Formula, Space group, System, Theory, Remark, Result, observed
gallium monophosphide (GaP), R-3m, -, PET-OMat-S (machine-learned potential), -, volume 21.1 Å³ per atom, GaP (F-43m): volume 20.24 Å³/atom (diffraction)
InGaSe2, -, "Zn_In in a sheet, 1 in 8", PBEsol, doubtful, vacuum work function 5.25 eV, -
L10 NiFe(110), -, 10.7 Å film, PBE, -, calculated electronic band gap 0.00 eV, -
Mo2SSeTe2, Cm, -, PBE0, -, calculated maximum gap around the Fermi energy 1.614 eV; calculated HOMO-LUMO gap 1.614 eV, -
InGaAlP3, P3m1, -, PBE, -, lowest zone-centre optic mode frequency (negative when imaginary) 58.48 cm-1, -
Cu2InGaW4O16, C2, -, LDA, doubtful: it includes the strain energy of another functional's geometry, ΔE_mix vs. C2/c CuInW2O8 and C2/c CuGaW2O8 8.496 meV atom⁻¹, -
SrZn2Sb2, P-3m1, -, PBEsol, -, density of electronic states g(E) within roughly 0.4 eV on either side of the Fermi level 0.064 states/eV per atom, -
SnGe, P-3m1, "(10-10) surface, 7.4 Å film, hydrogen-capped", PBEsol, -, vacuum work function 4.25 eV, -
hexagonal cesium cadmium tribromide, -, -, HSE06@PBE, -, "calculated direct gap Eg,dir 3.959 eV", optical gap 4.1 eV (experimental value quoted from earlier work)
D022 titanium trialuminide(100), -, 5.7 Å film, PBEsol, -, surface energy 1.99 J m-2, -
TaWS3Se, P3m1, "As_S (site 2 of 3), 1 in 12", PBE+D3(BJ), doubtful, density of electronic states g(E) within roughly 0.4 eV on either side of the Fermi level 0.465 states/eV per atom, -
GeSiO4, P21, -, PBE, -, calculated maximum gap around the Fermi energy 4.115 eV; calculated HOMO-LUMO gap 4.115 eV, -
CoNiSi2, Pmc2_1, "Ga_Si (next to 4 Co, 2 Ni and 2 Si), 1 in 16", r2SCAN, -, density of electronic states g(E) within roughly 0.4 eV on either side of the Fermi level 0.319 states/eV per atom, -
Al6PAs2Sb3, Pm, -, PET-OMat-S (machine-learned potential), -, Hill shear modulus 34.32 GPa; Young's modulus E in the Hill approximation 86.11 GPa; highest Gamma-point phonon wavenumber of the calculated cell 394.7 cm-1; νH 0.255; Vickers hardness predicted by an empirical model 5.182 GPa; longitudinal wave velocity of the polycrystalline aggregate 5.275 km/s, -
Ge2BiSbTe5, Cm, -, PBE, doubtful: the cell and its end members may not have kept one structure, ΔE_mix vs. Cm Ge2Sb2Te5 and Cm Ge2Bi2Te5 0.632 meV atom⁻¹, -
Hf4Sn2SiGeO16, Pmmm, -, SevenNet-0+D3(BJ) (machine-learned potential), -, volume 11.5 Å³ per atom, -